Benchmark for Ba(IO3)2 (C2/c)

Formation energy
- calculated, PBE: -1.025 eV/atom
- calculated, HSE06: -1.029 eV/atom
- calculated, r2SCAN+D3(BJ)-ATM: -1.251 eV/atom
- calculated, r2SCAN+rVV10: -1.195 eV/atom
- calculated, r2SCAN: -1.14 eV/atom
- calculated, r2SCANh: -1.109 eV/atom
- calculated, PBEsol: -1.21 eV/atom
- experiment: -1027 kJ/mol, or -1.183 eV/atom (formation enthalpy, compiled standard thermochemical table)

Density
- calculated, PBE: 4.54 g/cm³
- calculated, HSE06: 4.7 g/cm³
- calculated, r2SCANh: 4.84 g/cm³
- calculated, r2SCAN: 4.81 g/cm³
- calculated, r2SCAN+rVV10: 5.03 g/cm³
- experiment: 5.23 g/cm³ (293 K)